Calculated properties

Within DFT-PBEsol, tetragonal VRuCu2 in P4/mmm, tetragonal (remark: without LO-TO splitting) is found to have a maximum zone-center phonon frequency (no LO-TO splitting) of 266 cm⁻¹.
Ir4SiGe in Pmn21 (+3.6% shear strain between [100] and [001]) was studied in HISS, where its N(E) within ~0.4 eV of EF equals 0.298 states/eV per atom, its strain energy equals 7.423 meV atom⁻¹ and its shear stress τ equals 4.874 GPa.
Co4Sn in R-3m was studied in DFT (LDA), where its calculated band gap equals 0.00 eV.
Within hybrid DFT (HSE06), orthorhombic Ca2CuO3 in Immm, orthorhombic (at 5 GPa) is found to have a N(E) within ~0.2 eV of EF of 0.085 states/eV per atom.
Within DFT (LDA), trigonal ZrSnS2Se2 in P3m1, trigonal (+2.4% biaxial strain in the (0001) plane) is found to have a direction-averaged hole mass mh (harmonic mean) of 0.569 m0.
tetragonal Y2CoGa8 in P4/mmm, tetragonal was studied in DFT (r2SCAN), where its formation energy per atom equals -0.50 eV per atom.
hexagonal Ca4Nb2O9 in P63/m, hexagonal was studied in DFT-PBEsol, where its effective mass of electrons equals 1.86 m0.
Within BEEF-vdW, tetragonal Fe2Co5Ni in I4/mmm, tetragonal is found to have a N(E) within ~0.2 eV of EF of 0.961 states/eV per atom, a spin polarisation near the Fermi level of -69.04 %, a highest spin magnetic moment among all atomic sites of 2.676 μ_B, a magnetocrystalline anisotropy energy (MAE, easy axis positive) of -0.017 meV atom⁻¹, a magnetocrystalline anisotropy energy density (positive for an easy axis) of -0.238 MJ/m³ and an element-resolved orbital moment for the most magnetic element of 0.054 μ_B.
Within rev-vdW-DF2, InAl4N2P3 in I-4m2 (remark: doubtful: it includes the strain energy of another functional's geometry) is found to have a formation energy per atom of -0.62 eV per atom.
hexagonal SiO2 in P6322, hexagonal (-2.4% uniaxial strain along [11-20], other dimensions held) was studied in TASK, where its strong-absorption onset (α = 10 μm⁻¹) equals 10.84 eV, its R(589 nm) equals 2.471 %, its real refractive index (589 nm) equals 1.373, its Im(ñ) at 589 nm equals 0.000, its real refractive index (193 nm) equals 1.429 and its Im(ñ) at 193 nm equals 0.000. When unstrained SiO2 (amorphous, vitreous silica) is measured, the refractive index is 1.45.
orthorhombic W5CoRu5Pt in Imm2, orthorhombic was studied in hybrid DFT (HSE06), where its cell volume per atom equals 14.2 Å3/atom.
Within DFT (r2SCAN), tetragonal La3SnN2 in I4/mmm, tetragonal (at 1 GPa) is found to have a cell volume per atom of 24.3 Å3/atom.
Within hybrid DFT (HSE06), hexagonal SrZnSn in P-6m2, hexagonal (remark: doubtful) is found to have an average Fermi velocity of 4.465 10⁵ m/s.
monoclinic Mg4Sn2S3Se3 in Cm, monoclinic was studied in MACE-MPA-0 (machine-learned potential) (remark: without LO-TO splitting), where its maximum zone-center phonon frequency (no LO-TO splitting) equals 289 cm⁻¹.
LaMnSbO6 in P312 (-2% biaxial strain in the (0001) plane) was studied in DFT-PBEsol, where its highest spin magnetic moment among all atomic sites equals 2.676 μ_B, its magnetocrystalline anisotropy energy (MAE, easy axis positive) equals -0.004 meV atom⁻¹, its magnetocrystalline anisotropy energy density (positive for an easy axis) equals -0.053 MJ/m³, its element-resolved orbital moment for the most magnetic element equals -0.021 μ_B, its strain energy equals 9.638 meV atom⁻¹ and its average in-plane normal stress (+ tensile, − compressive) equals -5.810 GPa.
Within DFT (LDA), cubic NbRuCoGa in F-43m, cubic is found to have a total magnetic moment per atom of 0.17 μ_B/atom.
triclinic C32H30O8S2 in P-1, triclinic was studied in HSE06+D3(BJ), where its calculated minimum direct band gap equals 1.217 eV and its direction-averaged hole mass mh (harmonic mean) equals 5.428 m0.
Within r2SCAN+rVV10, 2H-WSe2 in P63/mmc, hexagonal (+3.38% shear strain between [1-100] and [11-20]) is found to have a strong-absorption onset (α = 10 μm⁻¹) of 1.784 eV, a R(589 nm) of 38.70 %, a real refractive index (589 nm) of 4.240, a real refractive index (193 nm) of 1.842 and an Im(ñ) at 193 nm of 2.409. In the lab, unstrained WSe2 (P63/mmc) shows a refractive index of 4.5 (at 589 nm, only one index listed).
BeMg2SeTe2 in Imm2 was studied in DFT-PBEsol, where its direction-averaged hole mass mh (harmonic mean) equals 0.660 m0.
monoclinic LaNiAl in C2/m, monoclinic was studied in hybrid DFT (HSE06), where its frequency of the lowest Γ-point optical mode (negative values denote imaginary frequencies) equals 80.86 cm⁻¹.
Within EAM (force field), Pt2Al3 in P63/mmc (at 6 GPa) (remark: doubtful: it relaxed to a cell whose proportions differ from the given one's by over 8%) is found to have a cell volume per atom of 16.5 Å3/atom.
CaB2S4 in Cccm was studied in DFT-PBEsol, where its cell volume per atom equals 17.4 Å3/atom.
A sheet of GeSeTe (on the lattice of PtSeTe) was studied in rev-vdW-DF2 (remark: doubtful: a control may not isolate what it is meant to, or may not be quite as described), where its work function equals 5.41 eV.
Within revM11, Mg2CrTaN4 in P2/m is found to have a calculated band gap of 6.50 eV.
Within PET-OMAD-S (machine-learned potential), rhombohedral CoPdN3 in R3c, rhombohedral is found to have a polycrystalline shear modulus in the Voigt-Reuss-Hill approximation of 114.4 GPa, a Hill-averaged Young's modulus of 297.6 GPa, an elastic stiffness c11 of 416.5 GPa, an elastic stiffness c12 of 186.0 GPa, an elastic stiffness c13 of 178.1 GPa and an elastic stiffness c33 of 334.9 GPa.
Within HSE06+D3, AgTaI6 in C2/m is found to have a calculated minimum direct band gap of 0.941 eV.
Within PET-MAD-S 1.6 (machine-learned potential), tetragonal CdSn4Te5 in I4/mmm, tetragonal is found to have a frequency of the lowest Γ-point optical mode (negative values denote imaginary frequencies) of -27.96 cm⁻¹.
Within DFT-PBEsol, monoclinic MgMnO2 in P21/m, monoclinic (+1.5% shear strain between [100] and [010]) (remark: doubtful) is found to have an effective mass of electrons of 1.81 m0.
Within HSE12s, rhombohedral Co2CrGaO6 in R3, rhombohedral is found to have a calculated band gap of 3.84 eV.
InGa3PBi3 in Pmm2 was studied in vdW-DF-C09, where its cell volume per atom equals 30.4 Å3/atom.
cubic Ta6NiAl in Pm-3, cubic was studied in MS-PBEl, where its calculated band gap equals 0.00 eV.
tetragonal In4GaAs5 in I-4, tetragonal was studied in DFT-PBEsol, where its calculated band gap equals 0.00 eV. In the lab, In0.8Ga0.2As (alloy, zinc blende, F-43m) shows a band gap of 0.56 eV (film, 77 K, photoluminescence).